Ba2TiPbO6 in #38 (+3.6% (100) biaxial strain) was studied in SevenNet-l3i5 (machine-learned potential), where its volume equals 16.0 Å³ per atom. Within DFT-r2SCAN, ordered In0.5Al0.5Sb in #156 (+2% [11-20] uniaxial strain) is found to have a volume of 32.6 Å³ per atom. 2H-CuGaO2 in #194 ((0001)-plane biaxial strain: -1.5%, cell clamped out of plane) was studied in GW (G₀W₀@PBE), where its calculated smallest direct gap equals 2.803 eV. Measurements on unstrained CuGaO2 (Pna21) find a band gap of 1.47 eV (powder, diffuse reflectance absorption edge). Within DFT-r2SCAN, B2 TiPd in Pm-3m is found to have a density of states within about 0.2 eV of the Fermi level of 1.399 states/eV per atom and a mean Fermi velocity of 3.824 10⁵ m/s. Within DFT-PBE, ThCr2Si2-type BaRu2As2 is found to have a volume of 21.7 Å³ per atom. Within HSE06@PBE, Sr2NH in #166 is found to have a calculated band gap of 2.90 eV. Within DFT-r2SCAN, HfZrVN3 in #156 (remark: doubtful) is found to have a lattice constant a of 3.158 Å, a lattice constant c of 7.514 Å, a density of 9.282 g/cm³, a mean distance to the nearest neighbour of 2.182 Å, a shortest distance from Zr to its first shell of neighbours of 2.225 Å and a longest distance from Zr to its first shell of neighbours of 2.307 Å. W3MoSe8 in Imm2 (-2.25% biaxial strain in the (010) plane) was studied in TPSS, where its calculated band gap equals 0.86 eV. Within PET-OMAD-S (machine-learned potential), BeHg2Mg2Te5 in #160 is found to have an elastic constant C44 of 10.93 GPa. CaHfO2F2 in R3m was studied in DFT-PBEsol (remark: doubtful), where its hole mass (harmonic mean over directions) equals 6.957 m_e. Ti2PtNiSi4 in #6 was studied in DFT-PBEsol (remark: doubtful: it includes the strain energy of another functional's geometry), where its energy of formation equals -0.57 eV per atom. Within PET-OMat-S (machine-learned potential), cubic Laves phase GdMg2 is found to have a volume of 26.7 Å³ per atom. In the lab, it shows a volume of 26.04 Å³/atom (diffraction). wolframite-type MgWO4 in P2/c was studied in mBJ, where its mean electron mass equals 2.76 electron masses. InGa2N3 in #186 (-0.5% (0001) biaxial strain) was studied in DFT-PBE, where its mean electron mass equals 0.08 electron masses. Within DFT-PBEsol, B2AsSb in P-4m2 is found to have a mean distance to the nearest neighbour of 2.137 Å, a lattice constant a of 3.529 Å, a lattice constant c of 5.013 Å and a mean distance from the B site to its 4 nearest neighbours of 2.166 Å. Within DFT-PBEsol, Ga3P2As in #156 (at p = 6 GPa) is found to have a lattice constant a of 3.812 Å, a lattice constant c of 9.339 Å, a density of 4.888 g/cm³, a mean distance to the nearest neighbour of 2.318 Å, a shortest distance from Ga to its first shell of neighbours of 2.302 Å and a longest distance from Ga to its first shell of neighbours of 2.390 Å. Within DFT (LDA), a freestanding sheet of SnVS2Se2 (at the lattice parameters of SnHfS2Se2) is found to have a work function of 6.01 eV. Mo7Ag in C2/m was studied in PET-OMat-S (machine-learned potential), where its lowest optical phonon at the zone centre (negative if imaginary) equals 77.96 cm⁻¹. PbAl2TiO6 in R32 was studied in DFT-r2SCAN, where its density equals 6.529 g/cm³, its mean distance to the nearest neighbour equals 1.916 Å, its lattice constant a equals 5.226 Å, its lattice constant c equals 13.07 Å and its mean distance from the Ti site to its 3 nearest neighbours equals 1.909 Å. Within SevenNet-0 (machine-learned potential), ordered FeSn0.25Si0.75 in #146 (+0.5% [0001] uniaxial strain) is found to have an energy relative to the unstrained cell of 0.135 meV/atom and a uniaxial stress, positive in tension of 0.690 GPa. A freestanding sheet of PbS was studied in GLLB-SC, where its hole mass (harmonic mean over directions) equals 0.191 m_e. SrAu2S4 in #88 was studied in DFT-PBEsol, where its volume equals 22.1 Å³ per atom. monoclinic Cu2SnS3 ((001)-plane biaxial strain: -3%, cell clamped out of plane) was studied in DFT-PBE, where its mean distance to the nearest neighbour equals 2.289 Å, its shortest distance from Sn to its first shell of neighbours equals 2.403 Å and its longest distance from Sn to its first shell of neighbours equals 2.515 Å. Within DFT-PBEsol, Zn2Ga2O5 in #194 is found to have a volume of 10.9 Å³ per atom. alpha-NaS in #189 (at p = 0.5 GPa) was studied in PET-OMAD-S (machine-learned potential), where its lowest optical phonon at the zone centre (negative if imaginary) equals 58.43 cm⁻¹. A freestanding sheet of ordered Sb2Se1.5Te1.5 was studied in DFT-r2SCAN (remark: doubtful), where its electron affinity equals 4.22 eV. In6SbAs5 in #156 was studied in DFT-r2SCAN, where its calculated band gap equals 0.00 eV. Within rVV10, FeNbS2Se2 in #187 is found to have a volume of 19.7 Å³ per atom. Sr2HfZrO6 in #25 (at p = 3 GPa) was studied in optB88-vdW (remark: doubtful: this method may have relaxed the cell to another structure than the given one), where its mean electron mass equals 0.51 electron masses. Sr2GaVO6 in Fm-3m was studied in DFT-PBE, where its energy of formation equals -2.51 eV per atom. W3NbS8 in #187 was studied in PBE+D3(BJ), where its volume equals 17.7 Å³ per atom. Within GW (G₀W₀@PBE), antifluorite Li2S is found to have a calculated band gap of 5.07 eV.